With vdW-DF2, we obtain for γ-magnesium orthogermanate (remark: without LO-TO splitting) a highest-frequency Γ mode without LO–TO splitting of 680 cm⁻¹. Measurements on it find a highest zone-centre phonon of 777 cm⁻¹ (powder, Raman). Calculations on ZrIn3 (No. 139) (ε_biax = +2.4% in the (001) plane, all other strains zero) with DFT (r2SCAN) (remark: without LO-TO splitting) yield a highest-frequency Γ mode without LO–TO splitting of 162 cm⁻¹. Calculations on Mo3Ir (Pm-3n) with BEEF-vdW (remark: without LO-TO splitting) yield a highest-frequency Γ mode without LO–TO splitting of 262 cm⁻¹. Calculations on ScNiAs (No. 216) with DFT (r2SCAN) (remark: without LO-TO splitting) yield a highest-frequency Γ mode without LO–TO splitting of 267 cm⁻¹. Calculations on SrAu5 (F-43m) with hybrid DFT (HSE06) (remark: without LO-TO splitting) yield a highest-frequency Γ mode without LO–TO splitting of 196 cm⁻¹. Calculations on Rb2BaCd2O4 (No. 12) with DFT (PBEsol) (remark: without LO-TO splitting) yield a highest-frequency Γ mode without LO–TO splitting of 484 cm⁻¹. With MACE-MPA-0 (machine-learned potential), we obtain for TaMoN2 (No. 51) (remark: without LO-TO splitting) a highest-frequency Γ mode without LO–TO splitting of 570 cm⁻¹. With optB88-vdW, we obtain for CsCl-type PtAl (remark: without LO-TO splitting) a highest-frequency Γ mode without LO–TO splitting of 200 cm⁻¹.